Compound  Space group  Case  Theory  Remark  Result  experiment
CoPtNiAl  Pmmm  -  PBEsol  -  lattice parameter a 3.619 Å; b lattice parameter 3.656 Å; c lattice constant 3.692 Å; mass per unit volume 11.55 g/cm^3; average nearest-neighbour interatomic distance 2.572 Å  -
NaBCl4  Cmcm  -  PET-MAD-S 1.6 (machine-learned potential)  -  softest optical mode frequency at q = 0 (negative if unstable) 10.73 cm-1  -
LiInO  P4/mmm  -  LDA  -  softest optical mode frequency at q = 0 (negative if unstable) 82.35 cm-1  -
YSc  P-6m2  with the lattice vectors of DyY  SCAN  -  calculated band gap 0.00 eV  -
ordered ZnS$_{0.875}$Se$_{0.125}$  P3m1  external pressure of 15 GPa  Stillinger-Weber (force field)  -  mean atomic volume 18.3 Å³ per atom  -
ordered Sn$_{0.125}$Si$_{0.875}$  R3m  (0001) in-plane biaxial strain of -1%  PBE  -  mean atomic volume 21.8 Å³ per atom  -
NbTa2C3  P-3m1  -  rev-vdW-DF2  doubtful: it includes the strain energy of another functional's geometry  formation energy per atom -0.68 eV/atom  -
Li$_4$Mg$_2$SiSn  Cmm2  uniaxial [001] strain of +2%  PBEsol  -  calculated band gap 0.00 eV  -
ZnSiN$_2$  R3m  (0001) in-plane biaxial strain of -0.8%  HSE06@PBE  -  calculated minimum vertical band gap 2.277 eV  -
TiSi$_3$O$_8$  R3m  uniaxial [1-100] strain of -4.5%  PBEsol  -  calculated band gap 4.14 eV  -
Al$_2$Ru$_3$Ti  P-3m1  -  PET-OMat-S (machine-learned potential)  -  mean atomic volume 13.9 Å³ per atom  -
AlSb  F-43m  -  r2SCAN  -  static ε$_r$ 11.5  static permittivity 11.2
CrMoC  I-4m2  -  PBEsol  -  calculated band gap 0.00 eV  -
GeBi$_2$S$_2$Te$_2$  -  2D sheet  PBE  doubtful  IP 5.32 eV  -
WMo3S8  Imm2  +1.2% biaxial strain in the (010) plane  PBE+D3(BJ)  -  hole conductivity effective mass (directional harmonic mean) 0.648 mₑ; strain energy 4.281 meV per atom; average in-plane stress (σ$_{xx}$ + σ$_{yy}$)/2 (tensile > 0) 3.377 GPa  -
GeFe$_2$O$_4$  Fd-3m  -  AM05  -  density of states N(E) averaged over approximately E$_F$ ± 0.4 eV 0.485 states/eV per atom; spin polarization near the Fermi level -98.76 %; maximum atom-resolved spin moment 3.599 Bohr magnetons  ordered moment 3 μB (for Fe, give or take 0.1, in a non-coplanar order with six propagation vectors, by neutron diffraction, on a single crystal)
dhcp Pd  -  initial space group P63/mmc  PBE  -  mean atomic volume 15.3 Å³ per atom  Pd (Fm-3m): volume 14.75 Å³/atom (diffraction)
Ti$_2$WZrC$_4$  R-3m  (0001) in-plane biaxial strain of -1.5%  revPBE  -  calculated band gap 0.00 eV  -
GaCe$_2$Sb$_4$As  I4mm  -  PBEsol  -  density of states N(E) averaged over approximately E$_F$ ± 0.2 eV 0.936 states/eV per atom  -
H2CoO2  P-3m1  +1.6% biaxial strain in the (0001) plane, other dimensions held  rev-vdW-DF2  doubtful: the average over energy may be far from the value at the Fermi level itself, and can even change the other way  density of states N(E) averaged over approximately E$_F$ ± 0.2 eV 0.994 states/eV per atom  -
ThCr2Si2-type Co$_2$LaP$_2$  -  -  r2SCAN  -  density of states at the Fermi energy 0.593 states/eV per atom; spin polarization near the Fermi level 30.14 %; maximum atom-resolved spin moment 0.641 Bohr magnetons  ordered moment 0.4 μB (tetragonal, for Co)
Nb$_2$TaN$_3$  Immm  -  PBE  -  formation energy per atom -0.96 eV/atom  -
Ag$_2$NaPS$_4$  I-42m  -  SevenNet-l3i5 (machine-learned potential)  -  Voigt–Reuss–Hill shear modulus 9.13 GPa; VRH Young's modulus 25.34 GPa; elastic stiffness coefficient c$_{11}$ 51.60 GPa; elastic stiffness coefficient c$_{12}$ 34.28 GPa; elastic stiffness coefficient c$_{13}$ 34.26 GPa; elastic stiffness coefficient c$_{33}$ 37.76 GPa  -
V$_2$AgLiO$_4$  P2/m  -  PET-OMat-S (machine-learned potential)  without LO-TO splitting  highest-frequency Γ mode without LO–TO splitting 640 cm-1  -